1. Cu5NiPt2 (Pbam, No. 55), neutral vacant Cu site (site 2 of 3), cell size N_atoms = 32: vdW-DF2 density of states within about 0.4 eV of the Fermi energy 0.753 states/eV per atom
2. MoW4O12 (I4/mmm, No. 139): r2SCAN density of states within about 0.4 eV of the Fermi energy 0.327 states/eV per atom, degree of spin polarisation around EF 5.93 %, maximum site-projected spin moment 1.338 Bohr magnetons
3. Zn8Sc3Y (P3m1, No. 156), neutral Y-on-Zn antisite (site 4 of 4), cell size N_atoms = 36: r²SCAN+SOC density of states within about 0.4 eV of the Fermi energy 0.719 states/eV per atom
4. Sn2In3Pd3Cu4 (Cm, No. 8): HSE06 density of states within about 0.4 eV of the Fermi energy 0.312 states/eV per atom
5. Ga2Ru2Ca3Sr (Cm, No. 8): SOGGA11 density of states within about 0.4 eV of the Fermi energy 0.676 states/eV per atom
6. CrPt6In (P4/mmm), Mn substituting for Cr, 1 in 4: HSEsol density of states within about 0.4 eV of the Fermi energy 0.545 states/eV per atom, degree of spin polarisation around EF 14.82 %, cell spin magnetic moment 17.46 Bohr magnetons, maximum site-projected spin moment 4.353 Bohr magnetons
7. FeGe2 (I4/mcm): BLYP density of states within about 0.4 eV of the Fermi energy 0.539 states/eV per atom, degree of spin polarisation around EF -21.45 %, maximum site-projected spin moment 1.311 Bohr magnetons; vs expt.: ordered moment = 1.2 μB (tetragonal Al2Cu type, for Fe)
8. Ca2Rh4AlSi3 (P-4m2), neutral Al vacancy, 40-atom cell: r2SCAN density of states within about 0.4 eV of the Fermi energy 0.387 states/eV per atom
9. Ir7Nb (Fm-3m, No. 225), neutral vacant Nb site, cell size N_atoms = 32: LDA+SOC density of states within about 0.4 eV of the Fermi energy 0.851 states/eV per atom
10. SnGaAg2Se4 (I-4, No. 82), Mn substitutional on Ag (site 1 of 2), 1 out of 10: optB86b-vdW density of states within about 0.4 eV of the Fermi energy 0.241 states/eV per atom, degree of spin polarisation around EF 13.75 %, cell spin magnetic moment 3.056 Bohr magnetons, maximum site-projected spin moment 3.918 Bohr magnetons
11. Y2Pd2Ga (P4/mbm): r2SCAN density of states within about 0.4 eV of the Fermi energy 0.558 states/eV per atom
12. Al5Fe (P21/m, No. 11), neutral Fe self-interstitial, cell size N_atoms = 36: HSE06 density of states within about 0.4 eV of the Fermi energy 0.261 states/eV per atom
13. Co2HfSi2 (I4/mmm), Al substituting for Si, 1 in 10: PBEsol density of states within about 0.4 eV of the Fermi energy 0.550 states/eV per atom
14. Ti2ZrN (Cmmm, No. 65), neutral vacant Ti site, cell size N_atoms = 36: PBEsol density of states within about 0.4 eV of the Fermi energy 0.741 states/eV per atom
15. HfTi5NbN7 (Imm2), Mo substituting for Ti (site 5 of 5), 20% Mo: r²SCAN+SOC density of states within about 0.4 eV of the Fermi energy 0.395 states/eV per atom
16. Ta4CuGa (P4/mcc), neutral O interstitial, 24-atom cell: HSE06 density of states within about 0.4 eV of the Fermi energy 0.481 states/eV per atom
17. Nb2IrAl3 (P63/mmc): HSE06 density of states within about 0.4 eV of the Fermi energy 0.407 states/eV per atom
18. NiCaSb2 (P4/nmm, No. 129), neutral vacant Ca site, cell size N_atoms = 32: LDA density of states within about 0.4 eV of the Fermi energy 0.589 states/eV per atom
19. BiPtSb (P213, No. 198), neutral Sb-on-Bi antisite, cell size N_atoms = 24: LDA density of states within about 0.4 eV of the Fermi energy 0.259 states/eV per atom
20. Sr5Ga5Bi (P-6m2), Pb substituting for Bi, 1 in 4: r²SCAN+SOC density of states within about 0.4 eV of the Fermi energy 0.248 states/eV per atom
21. ZnPd2Mg (P4/mmm, No. 123), neutral Pd-on-Zn antisite, cell size N_atoms = 32: r2SCAN density of states within about 0.4 eV of the Fermi energy 0.249 states/eV per atom
22. Al4CoRh2 (P4/mmm, No. 123): HSE06 density of states within about 0.4 eV of the Fermi energy 0.297 states/eV per atom
23. L12 trinickel silicide, Rh substitutional on Si, 1 out of 8: LDA density of states within about 0.4 eV of the Fermi energy 0.943 states/eV per atom
24. Al3Zr5 (Fmmm, No. 69): rMS-RPBEl density of states within about 0.4 eV of the Fermi energy 0.913 states/eV per atom
25. InZn2La4 (R-3m, No. 166): r2SCAN density of states within about 0.4 eV of the Fermi energy 1.037 states/eV per atom
26. ZrHf2Al4C6 (R-3m, No. 166), Sn substitutional on Al (site 1 of 2), 1 out of 16: PBEsol density of states within about 0.4 eV of the Fermi energy 0.134 states/eV per atom
27. A15 AuTi3, Mn substitutional on Ti, 1 out of 24: r2SCAN (remark: doubtful: the cells may be in different spin or electronic states, so their differences needn't come from the stated change) density of states within about 0.4 eV of the Fermi energy 0.828 states/eV per atom
28. BaMgIn3 (I4mm), neutral In vacancy (5-fold site), 25-atom cell: TASK density of states within about 0.4 eV of the Fermi energy 0.347 states/eV per atom
29. GaRh2Mn (Fm-3m, No. 225), Ni substitutional on Mn, 25% Ni substitution: PBEsol density of states within about 0.4 eV of the Fermi energy 0.679 states/eV per atom, degree of spin polarisation around EF 30.20 %, cell spin magnetic moment 14.3 Bohr magnetons, maximum site-projected spin moment 3.456 Bohr magnetons
30. distrontium cuprate (Immm, No. 71), H substitutional on O (next to 2 Cu), 6.67% H substitution: HSE06 density of states within about 0.4 eV of the Fermi energy 0.091 states/eV per atom
31. InPdCa2 (P4/mmm, No. 123), Pb substitutional on In, 1 out of 8: HSE06 density of states within about 0.4 eV of the Fermi energy 0.416 states/eV per atom
32. SnInZn (F-43m, No. 216), Ga substitutional on Zn, 1 out of 8: HSE06 density of states within about 0.4 eV of the Fermi energy 0.413 states/eV per atom